Computed values

Within LDA (VWN), PtGeSi (space group P-62m, hexagonal) is found to have an electronic density of states near the Fermi level (within about 0.2 eV) of 0.342 states/eV per atom.

Within GGA-PBEsol, V$_{4}$N$_{2}$AsSb (space group P-6m2, hexagonal) is found to have an electronic density of states near the Fermi level (within about 0.2 eV) of 0.867 states/eV per atom.

Fe3Se (space group Cmcm) was studied in HSE, where its electronic density of states near the Fermi level (within about 0.2 eV) equals 0.307 states/eV per atom, its DOS spin polarization near E$_{F}$ equals -35.40 % and its largest local magnetic moment (spin contribution) equals 3.263 Bohr magnetons.

Within HSE, TiMoRu3Co3 (space group P4mm) is found to have an electronic density of states near the Fermi level (within about 0.2 eV) of 0.657 states/eV per atom.

Within r²SCAN, ScZrCoZn (space group P4mm, tetragonal) (sheared by +1.5% between the [001] and [100] axes) is found to have an electronic density of states near the Fermi level (within about 0.2 eV) of 0.618 states/eV per atom, a mean magnitude of the group velocity on the Fermi surface of 3.052 10⁵ m/s, a DOS spin polarization near E$_{F}$ of 1.67 %, a largest local magnetic moment (spin contribution) of 1.478 Bohr magnetons, a strain-induced change in total energy of 0.824 meV per atom and a tangential stress of 1.024 GPa.

Within r²SCAN+rVV10, NiTaP$_{2}$ (space group P6$_{3}$/mmc, hexagonal) is found to have an electronic density of states near the Fermi level (within about 0.2 eV) of 0.388 states/eV per atom.

RuPt (space group P4/mmm) was studied in r²SCAN, where its electronic density of states near the Fermi level (within about 0.2 eV) equals 1.351 states/eV per atom and its mean magnitude of the group velocity on the Fermi surface equals 5.039 10⁵ m/s.

NbV2 (space group Fd-3m) was studied in HSE, where its electronic density of states near the Fermi level (within about 0.2 eV) equals 1.280 states/eV per atom.

Within r²SCAN+SOC, Ru$_{2}$Ni (space group I4/mmm, tetragonal) is found to have an electronic density of states near the Fermi level (within about 0.2 eV) of 1.180 states/eV per atom and a mean magnitude of the group velocity on the Fermi surface of 3.803 10⁵ m/s.

Within WC, HfZrCo4 (space group F-43m) is found to have an electronic density of states near the Fermi level (within about 0.2 eV) of 1.304 states/eV per atom.

Within r²SCAN, HfZrNi$_{4}$Al$_{2}$ (space group P-6m2, hexagonal) is found to have an electronic density of states near the Fermi level (within about 0.2 eV) of 0.628 states/eV per atom.

Within GGA-PBEsol, SrPt$_{2}$Zn$_{3}$ (space group P6/mmm, hexagonal) is found to have an electronic density of states near the Fermi level (within about 0.2 eV) of 0.345 states/eV per atom, a shear modulus (VRH average) of 46.10 GPa, a modulus of elasticity (Hill average) of 121.0 GPa, a C11 of 148.3 GPa, a C12 of 61.01 GPa and a C13 of 90.95 GPa.

Within LDA, Pt$_{3}$Ni$_{2}$Ag (space group P4/mmm, tetragonal) is found to have an electronic density of states near the Fermi level (within about 0.2 eV) of 1.412 states/eV per atom, a DOS spin polarization near E$_{F}$ of -14.29 % and a largest local magnetic moment (spin contribution) of 0.469 Bohr magnetons.

PtNi$_{3}$ (space group R-3m, rhombohedral) (sheared by +1.5% between the [1-100] and [0001] axes) was studied in HISS (remark: doubtful: the cell isn't fully relaxed), where its electronic density of states near the Fermi level (within about 0.2 eV) equals 0.172 states/eV per atom, its DOS spin polarization near E$_{F}$ equals 36.89 %, its largest local magnetic moment (spin contribution) equals 1.212 Bohr magnetons, its strain-induced change in total energy equals -10.88 meV per atom and its tangential stress equals -0.682 GPa.

Within r²SCAN, CaMgAgAuGa (space group C222$_{1}$, orthorhombic) is found to have an electronic density of states near the Fermi level (within about 0.2 eV) of 0.443 states/eV per atom.

Within r²SCAN, WZnAl2 (space group I4/mmm) is found to have an electronic density of states near the Fermi level (within about 0.2 eV) of 0.067 states/eV per atom.

In$_{2}$AlGaS$_{4}$ (space group I-42m, tetragonal) was studied in GGA-PBEsol, where its electronic density of states near the Fermi level (within about 0.2 eV) equals 0.062 states/eV per atom.

La$_{2}$InSn (space group P4/mmm, tetragonal) (fixed La$_{2}$InGa cell) was studied in SCAN+rVV10, where its electronic density of states near the Fermi level (within about 0.2 eV) equals 0.914 states/eV per atom and its mean magnitude of the group velocity on the Fermi surface equals 3.573 10⁵ m/s.

In$_{3}$GaAs$_{2}$Bi$_{2}$ (space group Pmm2, orthorhombic) (fixed In$_{3}$GaAs$_{2}$Sb$_{2}$ cell) was studied in GGA-PBEsol, where its electronic density of states near the Fermi level (within about 0.2 eV) equals 0.055 states/eV per atom.

Within HISS, Mo$_{6}$RuCo (space group Pm-3, cubic) is found to have an electronic density of states near the Fermi level (within about 0.2 eV) of 0.501 states/eV per atom, a DOS spin polarization near E$_{F}$ of 13.78 % and a largest local magnetic moment (spin contribution) of 2.374 Bohr magnetons.

Within WC, A7 Sb (+3% equibiaxial strain in (10-10)) is found to have an electronic density of states near the Fermi level (within about 0.2 eV) of 0.105 states/eV per atom.

HfCr$_{2}$N (space group P4/nmm, tetragonal) was studied in GGA-PBEsol, where its electronic density of states near the Fermi level (within about 0.2 eV) equals 0.528 states/eV per atom, its shear modulus (VRH average) equals 70.81 GPa, its modulus of elasticity (Hill average) equals 195.1 GPa, its C11 equals 495.7 GPa, its C12 equals 204.1 GPa and its C13 equals 136.6 GPa.

Within r²SCAN, Pt$_{3}$SeS$_{3}$Te$_{2}$ (space group P3m1, trigonal) is found to have an electronic density of states near the Fermi level (within about 0.2 eV) of 0.319 states/eV per atom.

FeAl (space group Imma, orthorhombic) (+1% equibiaxial strain in (001)) was studied in GGA-PBEsol, where its electronic density of states near the Fermi level (within about 0.2 eV) equals 0.799 states/eV per atom, its mean magnitude of the group velocity on the Fermi surface equals 2.953 10⁵ m/s, its DOS spin polarization near E$_{F}$ equals -37.07 %, its largest local magnetic moment (spin contribution) equals 1.838 Bohr magnetons, its strain-induced change in total energy equals 2.208 meV per atom and its direction-averaged in-plane stress σ$_{ip}$ (positive for tension) equals 2.854 GPa. In experiments on unstrained FeAl (Pm-3m), the ordered moment is 0 μB (for Fe).

CdPdAu$_{6}$ (space group I4/mmm, tetragonal) (at a pressure of 6 GPa) was studied in LDA, where its electronic density of states near the Fermi level (within about 0.2 eV) equals 0.279 states/eV per atom.

Ni$_{5}$Pb (space group R32, rhombohedral) was studied in PBEsol+SOC, where its electronic density of states near the Fermi level (within about 0.2 eV) equals 1.414 states/eV per atom, its largest local magnetic moment (spin contribution) equals 0.113 Bohr magnetons and its largest absolute orbital contribution to an atom's magnetic moment equals 0.013 Bohr magnetons.

Within r²SCAN, Ti$_{3}$MoAl$_{2}$ (space group P-3m1, trigonal) is found to have an electronic density of states near the Fermi level (within about 0.2 eV) of 0.395 states/eV per atom.

Hf$_{3}$C (space group Immm, orthorhombic) (fixed Ti$_{3}$C cell) was studied in HSE, where its electronic density of states near the Fermi level (within about 0.2 eV) equals 0.616 states/eV per atom and its mean magnitude of the group velocity on the Fermi surface equals 3.799 10⁵ m/s.

NbV$_{3}$CN$_{3}$ (space group P3m1, trigonal) was studied in r²SCAN (remark: doubtful: the average over energy may be far from the value at the Fermi level itself, and can even change the other way), where its electronic density of states near the Fermi level (within about 0.2 eV) equals 0.416 states/eV per atom.

Within HISS, TiTaGaAl (space group Pmmm, orthorhombic) is found to have an electronic density of states near the Fermi level (within about 0.2 eV) of 0.364 states/eV per atom, a mean magnitude of the group velocity on the Fermi surface of 7.236 10⁵ m/s, a shear modulus (VRH average) of 91.18 GPa, a modulus of elasticity (Hill average) of 228.7 GPa, an isotropic Poisson ratio (VRH) of 0.254 and a polycrystalline P-wave velocity of 5.695 km/s.

CaIrNiSi2 (space group I-4m2) was studied in vdW-DF3-opt2, where its electronic density of states near the Fermi level (within about 0.2 eV) equals 0.559 states/eV per atom.

Within r²SCAN+rVV10, SnCuP (space group P-62m, hexagonal) is found to have an electronic density of states near the Fermi level (within about 0.2 eV) of 0.176 states/eV per atom.